Crystal; Space group; Case; Functional; Remark; Result; measured
orthorhombic Mg8Ag2In; Imm2; Sn atom occupying an In lattice site (Sn_In), on 1 of 4 sublattice sites; PET-MAD-S 1.6 (machine-learned potential); -; substitution energy E_sub -0.09 eV; -
(110)-oriented monoclinic RbSnCl2I surface; P2_1/m; film 9.2 angstroms in thickness; r2SCAN; -; valence band maximum below the vacuum level 6.38 eV; -
(110)-oriented orthorhombic Cs2Pt2NiSe4 surface; Fmmm; film 8.5 angstroms in thickness; PET-OMat-S (machine-learned potential); -; surface energy σ 0.62 J/m^2; -
D019 Co3Pt; P6_3/mmc; -; LDA; -; "density of states within about 0.2 eV of the Fermi energy 0.805 states/eV per atom; spin polarisation in the vicinity of the Fermi level -53.44 %; maximum local spin moment 1.687 μ_B"; -
(10-11)-oriented rhombohedral Ca4Pt3 surface; R-3m; film 4.1 angstroms in thickness; HSE06; -; density of states within about 0.2 eV of the Fermi energy 0.200 states/eV per atom; -
trigonal InGaTe2; P-3m1; atomically thin sheet, 2L; rVV10; -; E_vac − E_CBM 4.50 eV; -
hexagonal Hf3PtCu2Zn3; P-62m; -; r2SCAN; -; density of states within about 0.4 eV of the Fermi energy 0.649 states/eV per atom; -
monoclinic CdZn7S7Se; Pm; neutral S vacancy (V_S) (site 7 of 7), relative to the pure elements, supercell of 32 atoms; r2SCAN+rVV10; -; E_f 4.08 eV; -
(110)-oriented cubic Sr2P surface; Fd-3m; film 11.0 angstroms in thickness; r2SCAN+SOC; doubtful: it includes the strain energy of another functional's geometry; surface energy σ 0.68 J/m^2; -
tetragonal Bi3O4Br; P4/mmm; neutral Br vacancy (V_Br), relative to the pure elements, supercell of 32 atoms; HSE06; doubtful: it includes the strain energy of another functional's geometry; E_f 2.84 eV; -
tetragonal LaSc5Al4; P4/mmm; Ba atom occupying a La lattice site (Ba_La), on 1 of 4 sublattice sites; HSE06; -; density of states within about 0.4 eV of the Fermi energy 0.468 states/eV per atom; -
orthorhombic Cs3KSc4Te8; Imm2; -; PET-OMat-S (machine-learned potential); -; volume per atom 35.8 Å³/atom; -
tetragonal HfTiIr2Co2Zn2; P-4m2; neutral Ir vacancy (V_Ir), 32-atom host supercell; HSE06; -; density of states within about 0.4 eV of the Fermi energy 0.225 states/eV per atom; -
scheelite-type YVO4; I4_1/a; neutral O vacancy (Vac_O), 24-atom host supercell; HSE06; doubtful; calculated largest gap near E_F 1.991 eV; undoped YVO4 (I41/amd): band gap = 3.8 eV
(110)-oriented cubic Cs2ZrCl6 surface; Fm-3m; film 14.6 angstroms in thickness; LDA; -; calculated E_g 3.49 eV; Cs2ZrCl6 (Fm-3m): optical gap = 4.77 eV (nanostructure, UV-visible absorption onset)
(001)-oriented rock-salt YS surface; -; film 10.9 angstroms in thickness; r2SCAN; -; "average nearest-neighbor distance ⟨d_NN⟩ 2.738 angstrom; distance between the top and bottom atomic planes of the slab 8.746 angstrom; smallest interatomic separation 2.694 angstrom"; -
trigonal Cs2NaMnH6; P-3m1; -; optB86b-vdW; -; maximum local spin moment 2.050 μ_B; -
monoclinic NiAg4Al5; Pm; neutral antisite Ni on the Al sublattice (Ni_Al) (site 1 of 5), 40-atom host supercell; HSE06; -; density of states within about 0.4 eV of the Fermi energy 0.235 states/eV per atom; -
(10-10)-oriented hexagonal NiWP2 surface; P6_3/mmc; film 5.7 angstroms in thickness; LDA; -; work function φ 5.03 eV; -
triclinic Pb5SnSSe5; P1; Sb atom occupying a Pb lattice site (Sb_Pb) (site 4 of 5), on 1 of 15 sublattice sites; AM05; doubtful: it includes the strain energy of another functional's geometry; substitution energy E_sub 1.13 eV; -
orthorhombic Ca2NiZn7; C222; Ag atom occupying a Zn lattice site (Ag_Zn) (site 2 of 5), on 1 of 21 sublattice sites; r2SCAN; -; "cell length a 5.734 angstrom; cell length b 5.789 angstrom; lattice constant c 10.83 angstrom; mean distance between the dopant and its 4 nearest neighbours 2.607 angstrom; relative change in volume per atom 0.744 %"; -
triclinic SbAlTe3; P-1; Bi atom occupying a Sb lattice site (Bi_Sb), on 1 of 6 sublattice sites; SG4; -; calculated E_gap (HOMO-LUMO) 0.039 eV; -
orthorhombic InSbTe3; Pnma; atomically thin sheet, 3L; HSE06+D3(BJ); -; valence band maximum below the vacuum level 5.24 eV; -
(101)-oriented tetragonal ScTi2Ru3 surface; P4/mmm; film 11.7 angstroms in thickness; HISS; doubtful: it includes the strain energy of another functional's geometry; surface energy σ 2.91 J/m^2; -